DFT results

Crystal  Symmetry  System  Functional  Remark  Result  observed
molybdenum (Mo)  -  starting from orthorhombic Fmmm  DFT-PBE  -  volume 15.8 A^3/atom  volume 15.59 Å³/atom (diffraction)
SbNbC2  P6_3mc  at 1 gigapascals  HSE06@PBE  -  theoretical minimum direct energy gap 1.659 eV  -
ZrNbMo2  P2/m  -  DFT-PBEsol  without LO-TO splitting  highest optical phonon frequency at Γ 245 cm^-1  -
Mo4SSe7  Cm  -  GFN1-xTB (tight binding)  doubtful: it relaxed to a cell whose proportions differ from the given one's by over 8%  volume 20.0 A^3/atom  -
hexagonal lanthanum(III) oxide  -  -2% [0001] uniaxial strain  DFT-PBE  -  lowest q = 0 optical phonon frequency ν_opt (minus sign if imaginary) 100.5 cm^-1; average electronic part of the relative permittivity 4.785; mean long-wavelength refractive index 2.188; double refraction (ne − no) -0.016  unstrained La2O3 (P-3m1): electronic permittivity 4 (refractive index squared), refractive index 2
Pd4GeSi3  R3  -  PET-OMat-S (machine-learned potential)  -  volume 15.0 A^3/atom  -
Al4P3As  Amm2  -  WC  -  volume 21.1 A^3/atom  -
FePtPdNi  Cmmm  +1.5% biaxial strain in the (001) plane, other dimensions held  DFT-PBE  -  magnetic moment per atom 1.07 μB per atom  -
Co9Ag2Cu  Pm  -  PET-OMat-S (machine-learned potential)  -  arithmetic mean of the Voigt and Reuss shear moduli 54.05 GPa; polycrystalline Young's modulus (Hill) 145.6 GPa  -
chromium manganese sulfide (CrMnS4)  Cmmm  -  DFT-PBEsol  not the ground state  D(E) averaged from about 0.2 eV below to about 0.2 eV above EF 0.748 states/eV per atom; electron spin polarization in an energy window around EF 45.84 %; max. atomic spin moment ms 2.592 Bohr magnetons  -
GeTiO4  P63mc  -  DFT (r2SCAN)  -  volume 22.5 A^3/atom  -
MgCdZnO3  P3m1  -1% biaxial strain in the (0001) plane  rSCAN  -  theoretical E_gap 1.70 eV  -
indium gallium arsenide (InGaAs2)  P3m1  -  DFT-PBEsol  without LO-TO splitting  highest optical phonon frequency at Γ 244 cm^-1  -
intermetallic Mo9PtNiCu  P4mm  -  DFT (LDA)  doubtful: it includes the strain energy of another functional's geometry  formation energy from the elements 0.06 eV/atom  -
BiSbSeTe2  R3m  -  PBE+D3  -  C44 14.41 GPa  -
GeSnS4  -  sheet  PBE+D3(BJ)  -  lowest q = 0 optical phonon frequency ν_opt (minus sign if imaginary) 85.53 cm^-1  -
hafnium zirconate (HfZrO4)  P-4m2  under biaxial strain of +0.8% in the (001) plane  SevenNet-0+D3(BJ) (machine-learned potential)  -  strain-induced change in total energy 2.380 meV/atom; average in-plane stress (tensile positive) 4.225 GPa  -
rock-salt tin(II) selenide  Fm-3m  -  DFT-PBEsol  -  arithmetic mean of the Voigt and Reuss shear moduli 32.62 GPa; polycrystalline Young's modulus (Hill) 82.03 GPa; C11 147.9 GPa; C12 10.57 GPa; C44 18.79 GPa; Poisson's ratio (Voigt–Reuss–Hill average) 0.257  SnSe (α, Pnma): shear modulus 16 GPa, Young's modulus 39 GPa, Poisson's ratio 0.22
Pb2SSe  R-3m  -  SevenNet-0 (machine-learned potential)  -  B0 45 GPa  -
cobalt nickel silicide (CoNiSi4)  R-3m  under biaxial strain of +1% in the (0001) plane  PET-OMat-S (machine-learned potential)  -  volume 13.1 A^3/atom  -
intermetallic CoCuAl2  R3m  -  DFT-PBE  -  volume 13.5 A^3/atom  -
lutetium zirconium phosphide (Lu3ZrP4)  Pm-3m  -  PET-OMAD-S (machine-learned potential)  -  formation energy from the elements -1.40 eV/atom  -
intermetallic Mn2Ag4GaPb  R-3m  -  DFT-PBE  -  D(E) averaged from about 0.2 eV below to about 0.2 eV above EF 0.364 states/eV per atom; electron spin polarization in an energy window around EF -22.89 %; max. atomic spin moment ms 3.977 Bohr magnetons  -
FePI  Pmn2_1  at the lattice parameters of FeAsI  DFT-PBEsol  -  theoretical minimum direct energy gap 0.660 eV  -